Computed values

| crystal | symmetry | case | theory | remark | result | experiment |
|---|---|---|---|---|---|---|
| ordered Hf₀.₅Zr₀.₅O₂ | P4̄m2, #115 | +1.5% (001) biaxial strain, out-of-plane dimension fixed | WC | - | strain energy 8.805 meV atom⁻¹; avg. in-plane stress (+ = tension) 8.639 GPa | - |
| Ni2NCl | P-4m2 | - | PET-OMAD-S (machine-learned potential) | - | VRH shear modulus G 14.14 GPa; modulus of elasticity (Hill average) 40.41 GPa; c11 154.4 GPa; c12 21.24 GPa; c13 86.29 GPa; c33 223.8 GPa | - |
| Co3 Fe1 Mn1 Ni3 | P4mm, #99 | +2% strain along the [110] axis, no transverse cell relaxation | DFT-PBEsol | - | density of states within about 0.2 eV of the Fermi energy 1.169 states/eV per atom; spin polarization near the Fermi level -8.76 %; largest atomic spin magnetic moment 2.667 μ_B; strain energy 4.382 meV atom⁻¹; uniaxial stress (tension positive) 6.724 GPa | - |
| Ge2 Hf1 O8 Sn1 | Cmm2, #35 | - | DFT-PBEsol | - | theoretical direct band gap 1.790 eV | - |
| Ga6 O1 | R3̄m, #166 | - | DFT-PBEsol | - | V/N 20.4 Å³/atom | - |
| dichromium tritelluride (Cr₂Te₃) | R3̄, #148 | biaxial ε∥ = +1%, (112̄0) plane | DFT (LDA) | - | theoretical bandgap energy 0.00 eV | - |
| Ga1 N3 Sc2 | P3̄m1, #164 | biaxial ε∥ = +1%, (0001) plane | GW (G0W0@PBE) | - | theoretical bandgap energy 1.73 eV | - |
| cobalt monoaluminide (CoAl) | R3̄m, #166 | biaxial ε∥ = -1%, (0001) plane | DFT-PBE | - | average band velocity magnitude at EF 2.624 10⁵ m/s; spin polarization near the Fermi level -43.45 %; largest atomic spin magnetic moment 1.398 μ_B; strain energy 2.462 meV atom⁻¹; avg. in-plane stress (+ = tension) -2.968 GPa | - |
| FeCl2 | P42/mnm | -0.8% biaxial strain in the (001) plane | DFT-PBE | not the ground state | V/N 20.9 Å³/atom | unstrained FeCl2 (R-3m): volume = 21.91 Å³/atom (diffraction) |
| Mg1 O6 Pt1 Sr3 | R3̄c, #167 | - | mBJ | doubtful: the differences between the cells may be largely numerical noise or rounding | harmonic mean of the directional hole effective masses 2.268 m₀ | - |
| SRO327 (Sr₃Ru₂O₇) | I4/mmm, #139 | - | WC | - | magnetic moment 0.32 μB per atom | - |
| CoCu2Al | Immm | +1.5% biaxial strain in the (001) plane | PET-OMat-S (machine-learned potential) | - | V/N 12.2 Å³/atom | - |
| elpasolite Rb₂KGaF₆ | Fm3̄m, #225 | - | WC | - | theoretical bandgap energy 5.86 eV | - |
| Co7 Mn1 | Cmm2, #35 | [100] axis strained uniaxially by +1% | DFT-PBE | - | distance from Mn to its farthest first-shell neighbor 2.544 Å; mean transverse strain ε_trans -0.341 % | - |
| Cr1 K7 Sb4 | Pmn2₁, #31 | - | DFT-PBE | - | V/N 39.1 Å³/atom | - |
| ordered Cd₀.₇₅Hg₀.₂₅S | P3m1, #156 | at the lattice parameters of Cd₃HgSe₄ | B3PW91 | - | theoretical bandgap energy 1.44 eV | - |